{"formula": "Al2GaRu3", "sg": "Cmmm, #65", "case": "neutral ruthenium vacancy (V(Ru)) (next to 6 Al and 2 Ga), simulation box of 24 atoms", "xc": "AM05", "density of states within about 0.4 eV of the Fermi level [states/eV per atom]": 0.766}
{"formula": "NiPd2Te6", "sg": "P-31m, #162", "xc": "SevenNet-0 (machine-learned potential)", "volume [Å³/atom]": 25.1}
{"formula": "Ga5Co2Sr(100) slab", "sg": "Immm, #71", "case": "d_slab = 4.0 Å", "xc": "PBEsol", "computed band gap [eV]": 0.00}
{"formula": "MgS", "sg": "F-43m", "xc": "HSE06", "longitudinal speed of sound in a polycrystal [km/s]": 6.519, "transverse speed of sound in a polycrystal [km/s]": 3.199, "elastic Debye temperature [K]": 377.8}
{"formula": "TaNb2WP4", "sg": "Pmm2", "case": "neutral Nb-on-W antisite, 32-atom cell", "xc": "HSE06", "density of states within about 0.4 eV of the Fermi level [states/eV per atom]": 0.273}
{"formula": "InNbTa(100) slab", "sg": "I4mm, #107", "case": "d_slab = 3.5 Å", "xc": "r2SCAN", "mean distance to the nearest neighbour [Å]": 2.678, "distance between the film's outermost nuclei [Å]": 1.653, "shortest distance between two atoms [Å]": 2.578}
{"formula": "ilmenite-type MgGeO3", "case": "tellurium-on-magnesium substitution (Te(Mg)), site fraction 1/8", "xc": "BLYP+D3(BJ)-ATM", "substitution energy [eV]": 9.32}
{"formula": "CdO", "sg": "P63/mmc, #194", "xc": "r2SCAN", "volume [Å³/atom]": 15.3, "observed": "CdO (Fm-3m): volume = 12.94 Å³/atom (diffraction)"}
{"formula": "ordered In0.25Ga0.5Al0.25As", "sg": "C2/m, #12", "case": "neutral interstitial copper atom (Cu(i)), 32-atom simulation cell, with respect to the elemental phases", "xc": "BEEF-vdW", "remark": "doubtful: it includes the strain energy of another functional's geometry", "formation energy [eV]": 0.23}
{"formula": "YVO4", "sg": "I41/amd", "xc": "LAK", "remark": "doubtful: it includes the strain energy of another functional's geometry", "formation energy [eV/atom]": -3.36}
{"formula": "YSc5P6", "sg": "C2/m", "case": "(010) surface, 16.9 Å film", "xc": "HSE06", "density of states within about 0.2 eV of the Fermi level [states/eV per atom]": 0.124}
{"formula": "KCsS(100) slab", "sg": "P4/nmm, #129", "case": "d_slab = 12.6 Å", "xc": "HSEsol", "electron affinity [eV]": 1.05}
{"formula": "Pd3Pt2Fe4(100) slab", "sg": "C2/m, #12", "case": "d_slab = 4.0 Å", "xc": "PBEsol", "work function [eV]": 4.81}
{"formula": "ordered Cd0.6Hg0.4S0.4Te0.6(010) slab", "sg": "Cm, #8", "case": "d_slab = 6.6 Å", "xc": "HSE06", "ionization potential [eV]": 5.87}
{"formula": "ZnTlCl3(001) slab", "sg": "C2/m, #12", "case": "d_slab = 14.6 Å", "xc": "HSE06", "remark": "doubtful: the cell may not be fully relaxed", "computed smallest direct gap [eV]": 5.271}
{"formula": "In3CuAg12", "sg": "P4/mmm, #123", "case": "neutral silver vacancy (V(Ag)) (site 4 of 5), 32-atom simulation cell, with respect to the elemental phases", "xc": "SG4", "remark": "doubtful: it includes the strain energy of another functional's geometry", "formation energy [eV]": 1.02}
{"formula": "2H-CuYO2(11-20) slab", "sg": "P63/mmc, #194", "case": "d_slab = 5.3 Å", "xc": "HISS", "computed band gap [eV]": 3.61, "observed": "bulk CuYO2 (phase not stated): optical gap = 3.5 eV"}
{"formula": "Ni3MnMg2(10-10) slab", "sg": "P63/mmc, #194", "case": "d_slab = 12.7 Å", "xc": "HISS", "remark": "doubtful", "work function [eV]": 3.87}
{"formula": "Ge2O3", "case": "Se substituting for O in a sheet, 1 in 18", "xc": "PBEsol", "remark": "doubtful", "electron affinity [eV]": 2.68}
{"formula": "ordered GeS0.5Te0.5(010) slab", "sg": "P21/m, #11", "case": "d_slab = 4.0 Å", "xc": "PBEsol", "surface energy [J/m2]": 0.22}
{"formula": "La2Ca3", "sg": "R-3m, #166", "xc": "r2SCAN", "volume [Å³/atom]": 40.9}
{"formula": "RuCaP(101) slab", "sg": "P4/nmm, #129", "case": "d_slab = 10.4 Å", "xc": "r2SCAN", "mean distance to the nearest neighbour [Å]": 2.451, "distance between the film's outermost nuclei [Å]": 8.824, "shortest distance between two atoms [Å]": 2.249}
{"formula": "ordered In0.5Ga0.5P0.75As0.25(010) slab", "sg": "Cm, #8", "case": "d_slab = 4.0 Å", "xc": "HSE06", "ionization potential [eV]": 6.05}
{"formula": "Ga6Mn", "sg": "Cmcm, #63", "case": "zinc-on-gallium substitution (Zn(Ga)) (site 2 of 3), site fraction 1/24", "xc": "r2SCAN", "density of states within about 0.4 eV of the Fermi level [states/eV per atom]": 0.291}